First-principles data

crystal	space group	system	functional	remark	result	expt.
α-cristobalite silica	#92	substitutional Pt impurity at the Si site, 1 in 8	HSE	-	computed largest energy gap near the Fermi level 3.131 eV; computed HOMO-LUMO gap 1.677 eV; total spin magnetic moment of the cell 2 μB; maximum local spin moment 0.845 μB	undoped SiO2 (phase not stated): band gap = 9.0 eV (300 K)
Al6Ge5	R-3c	Bi substituting for Al, 4.17% Bi	N12-SX	doubtful	computed largest energy gap near the Fermi level 0.354 eV; computed HOMO-LUMO gap 0.354 eV	-
Li2CaBr4	#12	-	HSE	-	computed largest energy gap near the Fermi level 5.913 eV; computed HOMO-LUMO gap 5.913 eV	-
zinc-blende ZnTe	-	-	MS0	-	computed largest energy gap near the Fermi level 1.495 eV; computed HOMO-LUMO gap 1.495 eV	band gap = 2.26 eV (298 K)
zirconium silicate	#141	substitutional Be impurity at the Si site, 12.5% Be	HISS	-	computed largest energy gap near the Fermi level 4.842 eV; computed HOMO-LUMO gap 0.767 eV; total spin magnetic moment of the cell 2 μB; maximum local spin moment 0.406 μB	undoped ZrSiO4 (I41/amd): band gap = 7.1 eV (estimate from synchrotron-excited luminescence spectra)
CaMn2SnO6	#146	substitutional Cd impurity at the Mn site (site 2 of 2), 1 in 8	HSE	-	computed largest energy gap near the Fermi level 2.220 eV; computed HOMO-LUMO gap 2.220 eV; total spin magnetic moment of the cell 27 μB; maximum local spin moment 4.327 μB	-
rutile titanium dioxide	-	substitutional Lu impurity at the Ti site, 1 in 8	GGA-PBEsol	-	computed largest energy gap near the Fermi level 2.069 eV; computed HOMO-LUMO gap 0.000 eV	undoped TiO2 (rutile, P42/mnm): band gap = 3.02 eV
tin sesquiselenide	#9	neutral H in an interstitial position, 30-atom cell	GGA-PBEsol	-	computed largest energy gap near the Fermi level 0.495 eV; computed HOMO-LUMO gap 0.000 eV	-